Simulation summary

1. Ca2IrRhAl (space group Imm2): HSE06 calculated band gap 0.00 eV
2. BaPtPdAl2 (space group Cmme): MACE-MPA-0 (machine-learned potential) enthalpy of formation -0.81 eV/atom
3. RbIn4I5 (110) (space group I4/m), 7.7 Å film: rVV10 calculated band gap 2.32 eV
4. V3W5 (space group Im-3m): MS2 (remark: doubtful: it includes the strain energy of another functional's geometry) enthalpy of formation -0.10 eV/atom
5. Sc6Al2CO (space group Fm-3m): r²SCAN cell length a 8.868 Å
6. ordered Ti6ZnAl0.5Ga0.5 (space group Fm-3): SevenNet-0 (machine-learned potential) bulk modulus B_0 106 GPa
7. ZrPt2S2Te4 (space group P3m1), I_{S} defect (site 2 of 2), 1 in 8: rev-vdW-DF2 density of electronic states g(E) within roughly 0.4 eV on either side of the Fermi level 0.452 states/eV per atom
8. TaIr (space group I41/amd), (110) surface, 9.6 Å film: mBEEF work function 3.93 eV
9. Y3InIr4O14 (space group R-3m): GGA-PBEsol enthalpy of formation -1.92 eV/atom
10. TaNbMoP3 (space group Amm2), Hf_{Nb} defect, 1 in 5: HSE12s density of electronic states g(E) within roughly 0.4 eV on either side of the Fermi level 0.219 states/eV per atom
11. Ag2MoBr6 (space group R-3), sheet, 2 layers: optB86b-vdW+SOC net magnetic moment μ 0.22 μB/atom
12. La8P4Se2S (space group C2/m): HSE06 density of electronic states g(E) within roughly 0.4 eV on either side of the Fermi level 0.423 states/eV per atom, energy of mixing ΔE_mix (reference states: La8P4S3 and La8P4Se3, both in space group C2/m) 6.555 meV per atom
13. SrCa2Ga2 (100) (space group I4/mmm), 9.7 Å film: HSE06 work function 2.60 eV
14. La5RuSn2 (010) (space group Pbam), 18.7 Å film: r²SCAN density of electronic states g(E) within roughly 0.2 eV on either side of the Fermi level 0.896 states/eV per atom
15. MnFe2Ga (110) (space group Fm-3m), 7.9 Å film: HSE06 (remark: not the ground state) net magnetic moment μ 2.21 μB/atom
16. tin monosulfide (001) (space group P212121), 8.3 Å film: r²SCAN conduction band minimum below the vacuum level 3.65 eV; vs experiment: SnS (Pnma): electron affinity 3.65 eV (single crystal, 300 K, XPS and IPES)
17. ZnInGaSe3Te (space group P1), neutral Te_{Se} defect (site 3 of 3), 35-atom cell, from the pure elements: r²SCAN+rVV10 E_f 0.58 eV
18. CaYAgCu (space group F-43m), neutral V_{Ca} defect, 32-atom cell, from the pure elements: r²SCAN E_f 2.10 eV
19. Sr2Pd4SnSb3 (space group P-4m2), neutral Sr_{i} defect, 30-atom cell, from the pure elements: rMS-RPBEl (remark: doubtful: it includes the strain energy of another functional's geometry) E_f 2.86 eV
20. WVS4 (space group Pmma): r²SCAN+D3(BJ) enthalpy of formation -1.01 eV/atom
21. AuZnGe (space group F-43m), Cd_{Au} defect, 1 in 8: r²SCAN+rVV10 density of electronic states g(E) within roughly 0.4 eV on either side of the Fermi level 0.269 states/eV per atom
22. HfS3 (space group P21/m), Ag substituting for S (site 2 of 3), 1 in 24: r²SCAN+rVV10 cell length a 5.017 Å, unit cell dimension b 3.595 Å, lattice constant c 9.027 Å, average distance from the dopant atom to the nearest neighboring atom 2.430 Å, ΔV/V (per-atom volumes) -1.057 %
23. CrB-type yttrium monosilicide, In_{Si} defect, 1 in 16: HSE06 (remark: doubtful: it includes the strain energy of another functional's geometry) substitution energy E_sub 1.02 eV
24. alpha-SnO (space group P4/nmm), Te substituting for Sn, 1 in 16: r²SCAN density of electronic states g(E) within roughly 0.4 eV on either side of the Fermi level 0.056 states/eV per atom
25. GaTeSiAs (space group P3m1), two-dimensional crystal, 3 layers: r²SCAN+D3(BJ) energy of cleavage 0.30 J m⁻²
26. Mn2Fe3Pd3Ni2 (110) (space group P4mm), 3.8 Å film: r²SCAN (remark: not the ground state) density of electronic states g(E) within roughly 0.2 eV on either side of the Fermi level 0.579 states/eV per atom, spin polarization P close to the Fermi level -58.81 %, maximum atom-resolved spin moment 4.468 μ_B
27. Nb4W5 (100) (space group I4/mmm), 19.2 Å film: r²SCAN work function 3.94 eV
28. MgZrNi2 (space group Fm-3m): LDA (remark: doubtful: it includes the strain energy of another functional's geometry) enthalpy of formation -0.35 eV/atom
29. Sc2MoGa5 (100) (space group I4mm), 15.3 Å film: r²SCAN+SOC (remark: doubtful: it includes the strain energy of another functional's geometry) surface formation energy 1.33 J m⁻²
30. 4H-Ge (space group P63/mmc): r²SCAN cell length a 4.005 Å, lattice constant c 13.13 Å; vs experiment: a = 3.99, c = 13.107 Å (4-layer polytype, powder X-ray diffraction refinement)
31. Pd7AlGe2 (space group I4/mmm), As_{Ge} defect, 1 in 6: GGA-PBEsol substitution energy E_sub 0.30 eV
32. silver indium selenide (space group R-3m), As_{In} defect, 1 in 7: HISS calculated largest spacing between adjacent energy levels near the Fermi level 1.215 eV, calculated E_gap (HOMO-LUMO) 1.215 eV; vs experiment: undoped AgInSe2 (I-42d): band gap 1.18 eV